crystal	space group	case	theory	remark	result	experiment
C18H18Br2N2O2	P-1, #2	-	HSE06+D3(BJ)	doubtful	electron effective mass m* 2.44 mₑ	-
Au2CdGeS3Te	Cm, #8	-	SCAN+rVV10	-	mean density of states in a window of roughly ±0.2 eV centred on EF 0.026 states/eV per atom	-
NO2SrTa	P4mm, #99	-	DFT (r2SCAN)	-	electron effective mass m* 0.52 mₑ	-
Bi4LaO9Sc	Cm, #8	lattice fixed to that of LaY4ScO9	hybrid DFT (HSE06)	-	computed band gap 2.52 eV	-
PtTe	P63/mmc, #194	-	hybrid DFT (HSE06)	doubtful: it includes the strain energy of another functional's geometry	enthalpy of formation -0.30 eV atom⁻¹	-
Br6ScTi	R-3, #148	-	PBEsol+SOC	-	mean density of states in a window of roughly ±0.2 eV centred on EF 0.715 states/eV per atom; maximum local spin moment 0.864 Bohr magnetons; largest single-atom μ_orb (magnitude) 0.089 Bohr magnetons	-
AlAuCuGa	F-43m, #216	-	N12	-	mean density of states in a window of roughly ±0.2 eV centred on EF 0.439 states/eV per atom; average Fermi velocity 9.024 10⁵ m/s	-
Rh2Pt4In7Sn	Pm	+1.6% uniaxial strain along [100]	r²SCAN+SOC	-	mean density of states in a window of roughly ±0.4 eV centred on EF 0.479 states/eV per atom	-
C6H4N2Se	P21/c, #14	-	r²SCAN+D3(BJ)	doubtful: two programs disagree under rVV10	length of lattice vector b 7.736 angstrom	-
C5H5NO3S	P21/c, #14	-	r²SCAN+D3(BJ)	-	volume 9.5 A^3/atom	volume = 10.26 Å³/atom (298 K, diffraction)
chalcopyrite CuGaTe2	-	+1% strain along [110], no Poisson relaxation	PET-OMat-S (machine-learned potential)	-	elastic strain energy 0.797 meV atom⁻¹; axial stress under uniaxial loading (tensile positive) 0.862 GPa	-
ZrTiPd2	P4/mmm	-1.5% biaxial strain in the (001) plane, other dimensions held	LAK	-	mean density of states in a window of roughly ±0.2 eV centred on EF 0.818 states/eV per atom; average Fermi velocity 4.134 10⁵ m/s; elastic strain energy 7.582 meV atom⁻¹; mean in-plane normal stress in the tension-positive convention -4.696 GPa	-
FeIr3	P63/mmc, #194	-	DFT (PBEsol)	not the ground state	net spin moment 0.63 Bohr magnetons per atom	-
cubic perovskite BaNiO3	Pm-3m	on the lattice of SrNiO3	hybrid DFT (HSE06)	-	mean density of states in a window of roughly ±0.2 eV centred on EF 0.324 states/eV per atom; maximum local spin moment 1.046 Bohr magnetons	-
Ag3IrPt6	P3m1, #156	-	hybrid DFT (HSE06)	doubtful	mean density of states in a window of roughly ±0.2 eV centred on EF 0.656 states/eV per atom	-
BiIn6Ni2Pd	Pm, #6	-	DFT (r2SCAN)	-	mean density of states in a window of roughly ±0.2 eV centred on EF 0.405 states/eV per atom	-